Calculated properties

At the LDA level, CaCdYZn (P4mm) shows a volume of 23.2 Å³ per atom. According to SCAN, Ba3MgO (Pm-3m) (biaxial ε∥ = -1%, (001) plane) has a volume of 34.6 Å³ per atom. At the r²SCAN level, HfTi3Ir4 (Imm2) shows a volume of 15.5 Å³ per atom. According to TM, MgMoN2 (P63/mmc) (at 6 GPa) has a volume of 9.4 Å³ per atom. Measurements on MgMoN2 (P63/mmc) at ambient pressure find a volume of 9.68 Å³/atom (298 K, diffraction). At the PET-MAD-S 1.6 (machine-learned potential) level, Mo6SiAs (Pm-3) shows a volume of 14.8 Å³ per atom. According to TM, NbGa (Cmcm) has a volume of 16.3 Å³ per atom. At the PET-OMAD-S+D3(BJ) (machine-learned potential) level, tetragonal SnTiO3 (P4mm) (remark: doubtful: it relaxed to a cell whose proportions differ from the given one's by over 8%) shows a volume of 12.2 Å³ per atom. According to LDA, Cd4ZnSTe4 (R3m) (biaxial ε∥ = -1%, (11-20) plane) has a volume of 30.0 Å³ per atom. According to HSE06, MgIn2Te4 (P-42m) has a volume of 36.0 Å³ per atom. According to HISS, InGa5P5Sb (P3m1) has a volume of 22.1 Å³ per atom. At the PBEsol level, KCuCl2 (R-3m) (+2% biaxial strain in the (0001) plane) shows a volume of 36.0 Å³ per atom. According to MACE-MPA-0 (machine-learned potential), W3In (Pm-3n) has a volume of 16.8 Å³ per atom.